Calculated properties

[PBEsol] Si: silicon with 1 C and 2 H added, structure b7dc42: total energy change from the initial state = 1.48 eV
[the study of a defect (r²SCAN, against HSE06's band edges, with one trapped carrier's self-interaction removed)] CdSc2S4 (Fd-3m), P(S) center: formation energy of the defect with the Fermi level at mid-gap, under growth conditions that favour it = 1.68 eV
[r2SCAN] Pb3ZnSnGe4O14 (P1): volume per atom = 14.0 A^3/atom
[r²SCAN+rVV10, against HSE06's band edges] Ta2NbCl7 (I4/m), H(i) center: donor CTL below the CB minimum = 0.64 eV, deepest defect transition level, from the nearer of the VBM and CBM = 0.64 eV
[effective-mass theory with HSE06 parameters] Ga-doped Si with a dopant concentration of 4×10¹⁴/cm³ and +0.45% strain: √⟨r²⟩ = 2.45 nm
[HSE (33% exact exchange) defect energies in mass action] MgTe:Li (48% ZnTe, [Li] = 10^17.3 cm⁻³, growth temperature 600 °C, anion share 1): base-10 logarithm of the hole concentration per cm³ = 16.75, log₁₀ of the concentration of compensating charges in cm⁻³ = 16.62
[r2SCAN] Na3SbS4 (I-43m): volume per atom = 23.1 A^3/atom [experiment: Na3SbS4 (P-421c): volume 23.39 Å³/atom (diffraction)]
[r2SCAN] Nd4O4Se3(013) surface (Amm2): surface energy = 0.83 J m-2
[r2SCAN] Gd2CuAuPb2 (P3m1), (10-12) surface (remark: on the Cu side of (10−12), nearest to Cu): r2SCAN dissociative adsorption energy of CH4 (adjacent fragments) = -1.08 eV
[r2SCAN] Pt3Ga2Al2 (R-3m): calculated density = 11.79 g/cm^3, cohesion energy = 5.08 eV per atom, total density of states (TDOS) at EF = 0.362 per eV per atom
[r2SCAN] Li6PoO2 (Fd-3m): magnetization M = 0.00 μB/atom
[learned potential, on a structure that it relaxed and DFT didn't] NdRhIn5(112) surface (P4/mmm): E_ads(H) from an ML potential on its own relaxed geometry without DFT relaxation = -0.34 eV, ML-potential ΔE_ads(CH3) on the ML-relaxed, not DFT-relaxed, structure = 0.76 eV, E_ads(H) − E_ads(CH3) (ML potential energies and geometry, not DFT-relaxed) = -1.10 eV
[r2SCAN] La2LuScO6 (C2/m): volume per atom = 14.0 A^3/atom
[r²SCAN+rVV10] Sr4N2ICl (R-3m): volume per atom = 24.6 A^3/atom
[PBEsol] GaN: the GaN(10−10) surface with 1 O and 3 H added, structure c8fd0a: total energy change from the initial state = -0.04 eV
[r2SCAN] LaRh4In4 (P4/nmm): magnetization M = 0.00 μB/atom